Mg2SSe (No. 156) / revPBE+D3(BJ) / computed minimum direct band gap 2.926 eV
Sc4In3AlN8 (Pm) / DFT (r2SCAN) / ΔHf -1.20 eV per atom
PbFI (P4/nmm) / DFT (r2SCAN) / atomic volume 27.7 Å³ per atom [experiment: volume = 26.33 Å³/atom (293 K, diffraction)]
La3AgGeS7 (No. 173), +1% biaxial strain parallel to (0001) / DFT (r2SCAN) / atomic volume 23.6 Å³ per atom
HgSbS2 (R-3m) / DFT (PBEsol) / D(E) averaged from about 0.2 eV below to about 0.2 eV above EF 0.510 states/eV per atom / ⟨vF⟩ 6.210 10⁵ m/s
PbCdH4 (P4/mmm) / DFT (PBE) (remark: without LO-TO splitting) / maximum zone-center phonon frequency (no LO-TO splitting) 920 cm⁻¹
MnFeCo6 (No. 123) / DFT (LDA) / ΔHf 0.00 eV per atom
Co4GeSi3 (No. 4), uniaxial strain ε = +3.6% along [010] / DFT (LDA) / D(E) averaged from about 0.4 eV below to about 0.4 eV above EF 0.551 states/eV per atom
TiNb2N3 (P-3m1) / DFT (PBEsol) / atomic volume 10.1 Å³ per atom
Sc2InGaY2N6 (No. 5) / PET-MAD-S 1.6+D3(BJ) (machine-learned potential) / bulk modulus B 163 GPa
HgGaSeTe (No. 5) / MACE-MPA-0 (machine-learned potential) (remark: doubtful: it relaxed to a cell whose proportions differ from the given one's by over 8%; without LO-TO splitting) / maximum zone-center phonon frequency (no LO-TO splitting) 223 cm⁻¹
In2PAs (No. 160), -1.2% biaxial strain parallel to (11-20) / DFT (PBE) / a 4.265 angstrom / lattice parameter c 20.80 angstrom / density 5.051 g cm⁻³ / mean nearest-neighbor separation 2.588 angstrom / minimum first-shell distance around In 2.565 angstrom / distance from indium to the furthest atom in its first coordination sphere 2.654 angstrom
Ga3AlN2P2 (No. 156) / DFT (PBE) / atomic volume 16.1 Å³ per atom
ScAl2N3 (No. 8) / B3LYP / computed minimum direct band gap 5.351 eV
WMoN2 (No. 58), +0.8% biaxial strain parallel to (001) / PET-OMat-S (machine-learned potential) / energy relative to the unstrained structure 2.831 meV atom⁻¹ / half-trace of the in-plane stress tensor (compression negative) 5.572 GPa
NiPS3, sheet / WC (remark: not the ground state) / net spin moment 0.35 μ_B/atom
KCuTiN2 (P-4m2) / PBE0 / computed minimum direct band gap 3.149 eV
Ga2AlAs3 (I-4m2) / HSE06@PBE / computed electronic band gap 1.63 eV
SiGe (P-6m2), -1% biaxial strain in the (10-10) plane / GW (G₀W₀@PBE) / computed electronic band gap 0.73 eV [experiment: Si0.5Ge0.5 (alloy, amorphous): optical gap = 1.43 eV (film, hydrogenated a-Si,Ge:H, about 50 at.% Ge, magnetron sputtered, Tauc plot)]
Sr2GaAl2Ge (No. 25), +0.75% biaxial strain parallel to (100) / DFT (PBEsol) / atomic volume 25.9 Å³ per atom
SnBiSbS4, sheet / PBE+D3(BJ) (remark: doubtful) / valence band maximum below the vacuum level 5.77 eV
NbSn3S4Se4 (No. 6) / AM05 / D(E) averaged from about 0.4 eV below to about 0.4 eV above EF 0.325 states/eV per atom
VN (No. 194), +1% biaxial strain parallel to (0001) / DFT (PBEsol) / out-of-plane strain ε⊥ for the (0001) orientation -0.483 %
B2NP (No. 160), +3% biaxial strain in (0001), no Poisson relaxation / SevenNet-0 (machine-learned potential) (remark: without LO-TO splitting) / maximum zone-center phonon frequency (no LO-TO splitting) 895 cm⁻¹
Hf4CN2 (Cmme) / PET-OMat-S (machine-learned potential) / bulk modulus B 213 GPa
MgZnO2 (No. 156), +2.4% biaxial strain parallel to (0001) / rigid-ion Morse (force field) (remark: without LO-TO splitting) / maximum zone-center phonon frequency (no LO-TO splitting) 620 cm⁻¹
InGaN2 (No. 156), uniaxial strain ε = +1.2% along [1-100] / PET-MAD-S 1.6 (machine-learned potential) / energy relative to the unstrained structure 1.104 meV atom⁻¹ / σ (uniaxial, tension positive) 2.304 GPa
AgFeF4 (Cmmm), -1.5% uniaxial strain along [100] / MACE-MPA-0 (machine-learned potential) / energy relative to the unstrained structure 1.212 meV atom⁻¹ / σ (uniaxial, tension positive) -1.673 GPa
CsNdNi4As4 (No. 12) / MACE-MPA-0 (machine-learned potential) / bulk modulus B 56 GPa
Y3LaO6 (No. 146) / DFT (PBEsol) / computed minimum direct band gap 4.378 eV
HfSi3O8 (No. 71) / SevenNet-l3i5 (machine-learned potential) / bulk modulus B 246 GPa
ScVBr6 (No. 162) / r2SCAN+rVV10 / D(E) averaged from about 0.2 eV below to about 0.2 eV above EF 0.670 states/eV per atom / spin polarization around the Fermi energy 100 % / largest atomic spin magnetic moment 1.945 μ_B